Simulation summary

Within HSE06 on r2SCAN+rVV10 geometries, HfO2 in space group Pca2₁ (No. 29) ((111) film, biaxial in-plane strain of -3%) (remark: not checked against measurements) is found to have a calculated energy gap of 6.10 eV. Within HSE06 on r2SCAN+rVV10 geometries, GaN in the flat-layer P6_3/mmc-type hexagonal structure (planarity imposed), 50% of cation sites occupied by Lu (zero stress, one Ga24Lu24N48 special quasirandom structure (SQS)) (remark: this method missed its lab check) is found to have a calculated energy gap (counting any defect levels) of 2.21 eV. Pca2₁ Hf0.25Zr0.75O2 with an uncompensated oxygen-vacancy concentration of 1.56% of the O sublattice (0 GPa, one Zr24Hf8O63 quasirandom supercell, lowest of the unconstrained ferroelectric switching paths found, 32 formula units) was studied in HSE06 on r2SCAN+rVV10 geometries, where its calculated energy gap (at the transition state) equals 2.31 eV. wurtzite-type Zn0.67Mg0.33O containing Y at 8.33% of cation sites and charge-balancing cation vacancies at 4.17% of cation sites (σ = 0, Zn26Mg16Y4O48 SQS (one configuration), homogeneous P reversal, wurtzite → h-BN-like → inverted wurtzite) was studied in HSE06 on r2SCAN+rVV10 geometries (remark: includes an atom's hop to another site), where its calculated energy gap (at the transition state) equals 3.16 eV. Within DD-PBE0 on r2SCAN+rVV10 geometries, orthorhombic perovskite NaTaO3 (Pnma) is found to have a calculated energy gap of 4.50 eV. As measured, NaTaO3 (Pnma) has a band gap of 4.0 eV (perovskite, powder, diffuse reflectance). wurtzite GaN with Mg on 25% of the cation sites and Hf on 25% of the cation sites (stress-free, one quasi-random Ga24Mg12Hf12N48 cell) was studied in hybrid DFT (HSE06) (remark: this method missed its lab check), where its calculated energy gap (counting any defect levels) equals 2.86 eV. Within HSE06 on r2SCAN+rVV10 geometries, vacancy-compensated Co-doped Pca2₁ HfO2, Co on 9.38% of cation sites and vacancies on 4.69% of O sites (zero stress, one Hf29Co3O61 special quasirandom structure (SQS)) (remark: not checked against measurements) is found to have a calculated energy gap (counting any defect levels) of 3.76 eV. TiO2 (anatase, 24 f.u.) with 2 of the Ti sites occupied by Al and 1 of the O sites vacant (energetically most favorable arrangement found, stress-free cell (P2/m)) was studied in HSE06 on r2SCAN+rVV10 geometries (remark: not checked against measurements), where its calculated energy gap equals 3.84 eV. Within optB86b-vdW, a vdW heterostructure of one WS2 layer atop two MoS2 layers stacked AbA BaB AbA (anion positions in capital letters, lowest plane first, strained to remove the lattice mismatch) (remark: not checked against measurements) is found to have a calculated energy gap of 1.10 eV. Within HSE06 on r2SCAN+rVV10 geometries, wz-AlN:Zn,Zr with 12.5% Zn and 12.5% Zr as percentages of all cation sites (0 GPa, one Al36Zn6Zr6N48 quasirandom supercell, lowest of the unconstrained ferroelectric switching paths found, 48 formula units) is found to have a calculated energy gap (at the transition state) of 2.76 eV. Within HSE06 on r2SCAN+rVV10 geometries, Pca2₁ Hf0.75Zr0.25O2 with an uncompensated oxygen-vacancy concentration of 3.12% of the O sublattice (zero stress, one Hf24Zr8O62 special quasirandom structure (SQS)) (remark: not checked against measurements) is found to have a calculated energy gap (counting any defect levels) of 2.22 eV. Within r2SCAN+rVV10, AlN in the flat-layer P6_3/mmc-type hexagonal structure (planarity imposed), 41.7% of cation sites occupied by Gd (zero stress, one Al28Gd20N48 special quasirandom structure (SQS)) (remark: the same calculation in HSE06 missed its lab check; 4f levels left out) is found to have a calculated energy gap (counting any defect levels) of 1.39 eV. Within HSE06 on r2SCAN+rVV10 geometries, the polar Pca2₁ phase of ZrO2 with 12.5 cat.% La and compensating vacancies on 3.12% of O sites, the La filling adjacent cation planes perpendicular to b in turn (no applied stress or strain, modeled with a Zr28La4O62 cell) (remark: not checked against measurements) is found to have a calculated energy gap (counting any defect levels) of 5.01 eV. Within hybrid DFT (HSE06), ZnO in the wurtzite structure with 6.25% of its O atoms removed without charge compensation (no applied stress or strain, modeled with a Zn48O45 cell) (remark: this method missed its lab check) is found to have a calculated energy gap (counting any defect levels) of 2.78 eV. wz-ZnO:Li,Al with 4.17% Li and 4.17% Al as percentages of all cation sites (zero stress, one Zn44Li2Al2O48 special quasirandom structure (SQS)) was studied in DFT (LDA) (remark: the same calculation in HSE06 missed its lab check), where its calculated energy gap (counting any defect levels) equals 0.90 eV. antipolar orthorhombic (Pbca) ZrO2 with Be on 3.12% of the cation sites and compensating vacancies on 1.56% of the O sites (stress-free, one quasi-random Zr31BeO63 cell) was studied in HSE06 on r2SCAN+rVV10 geometries (remark: not checked against measurements), where its calculated energy gap (counting any defect levels) equals 5.34 eV. anatase TiO2 with 1 Sn for Ti in 8 formula units ((101) film at 0% biaxial strain, space group P-42m) was studied in DD-PBE0 on r2SCAN+rVV10 geometries (remark: not checked against measurements), where its calculated energy gap equals 3.64 eV. polar orthorhombic (Pca21) ZrO2 with Y on 12.5% of the cation sites and compensating vacancies on 3.12% of the O sites (stress-free, one quasi-random Zr28Y4O62 cell) was studied in HSE06 on r2SCAN+rVV10 geometries (remark: not checked against measurements; a more distorted form of the stress-free polar phase is lower), where its calculated energy gap (counting any defect levels) equals 4.96 eV. Within DFT (r2SCAN), ZrO2 in the tetragonal P42/nmc structure with Fe replacing 18.8% of the cations, charge-balanced by vacancies on 4.69% of the O sites (zero stress, one Zr26Fe6O61 special quasirandom structure (SQS)) (remark: not checked against measurements; the tetragonal cell is distorted, and is tetragonal only on average; an electronic state is unsure) is found to have a calculated energy gap (counting any defect levels) of 1.64 eV. wurtzite GaN with Sc on 16.7% of the cation sites ((0001) film at -2% biaxial strain, one quasi-random Ga40Sc8N48 cell, uniform polarization reversal through the layered hexagonal structure) was studied in HSE06 on r2SCAN+rVV10 geometries, where its calculated energy gap (at the transition state) equals 3.42 eV. Within hybrid DFT (HSE06), polar orthorhombic (Pca21) Hf0.5Zr0.5O2 with S on 3.12% of the anion sites (zero stress, one Hf16Zr16O62S2 special quasirandom structure (SQS)) (remark: not checked against measurements) is found to have a calculated energy gap (counting any defect levels) of 3.94 eV. Within DFT (r2SCAN), vacancy-compensated Gd-doped Pca2₁ Hf0.5Zr0.5O2, Gd on 6.25% of cation sites and vacancies on 1.56% of O sites ((001) growth plane, -1% biaxial strain, disorder represented by a single quasi-random Hf15Zr15Gd2O63 supercell) (remark: not checked against measurements; 4f levels left out) is found to have a calculated energy gap (counting any defect levels) of 3.85 eV. cation–anion co-doped tetragonal Hf0.5Zr0.5O2 (P42/nmc) with Nb on 6.25% of cation sites and N on 3.12% of anion sites (zero stress, one Hf15Zr15Nb2O62N2 special quasirandom structure (SQS)) was studied in r2SCAN+rVV10 (remark: not checked against measurements), where its calculated energy gap (counting any defect levels) equals 3.79 eV. perovskite SrTiO3:Sc,F (1 Sc_Ti + 1 F_O per 4 f.u.) (space group P1, fully optimized lattice, most stable atomic arrangement found) was studied in r2SCAN+rVV10 (remark: not checked against measurements), where its calculated energy gap equals 2.36 eV. Within r2SCAN+rVV10, (Mg, Hf) co-doped layered hexagonal GaN with 8.33% Mg and 8.33% Hf on the cation sites, layers held flat (zero stress, one Ga40Mg4Hf4N48 special quasirandom structure (SQS)) (remark: the same calculation in HSE06 missed its lab check) is found to have a calculated energy gap (counting any defect levels) of 1.77 eV. vacancy-compensated Sc-doped Pca2₁ Hf0.5Zr0.5O2, Sc on 6.25% of cation sites and vacancies on 1.56% of O sites ((111) growth plane, -1% biaxial strain, disorder represented by a single quasi-random Hf15Zr15Sc2O63 supercell) was studied in HSE06 on r2SCAN+rVV10 geometries (remark: not checked against measurements), where its calculated energy gap (counting any defect levels) equals 5.02 eV. zinc blende AlN with Zn on 25% of the cation sites and W on 8.33% of the cation sites (stress-free, one quasi-random Al32Zn12W4N48 cell) was studied in HSE06 on r2SCAN+rVV10 geometries (remark: this method missed its lab check), where its calculated energy gap (counting any defect levels) equals 1.99 eV. Within DFT (LDA), zinc blende Ga0.75Sc0.25N with Y on 8.33% of the cation sites (stress-free, one quasi-random Ga32Sc12Y4N48 cell) (remark: the same calculation in HSE06 missed its lab check) is found to have a calculated energy gap (counting any defect levels) of 2.34 eV. Within DFT (r2SCAN), polar Pca2₁ HfO2 with cation-site fractions of 6.25% La and 3.12% Mo (zero stress, one Hf29La2MoO64 special quasirandom structure (SQS)) (remark: not checked against measurements) is found to have a calculated energy gap (counting any defect levels) of 2.19 eV. ZnP4 (P41212) was studied in RPBE//rev-vdW-DF2 (remark: on a k-mesh that can miss the band edges), where its calculated energy gap equals 0.91 eV. AlN in the flat-layer P6_3/mmc-type hexagonal structure (planarity imposed), 4.17% of cation sites occupied by Y (zero stress, one Al46Y2N48 special quasirandom structure (SQS)) was studied in DFT (r2SCAN) (remark: the same calculation in HSE06 missed its lab check), where its calculated energy gap (counting any defect levels) equals 3.73 eV. TiO2 in the rutile structure with Ti partially replaced by La and P (1 and 1, respectively, in 8 formula units) (space group P1, fully optimized lattice, most stable atomic arrangement found) was studied in DD-PBE0 on r2SCAN+rVV10 geometries (remark: not checked against measurements; the rutile cell is partly reconstructed), where its calculated energy gap equals 4.61 eV.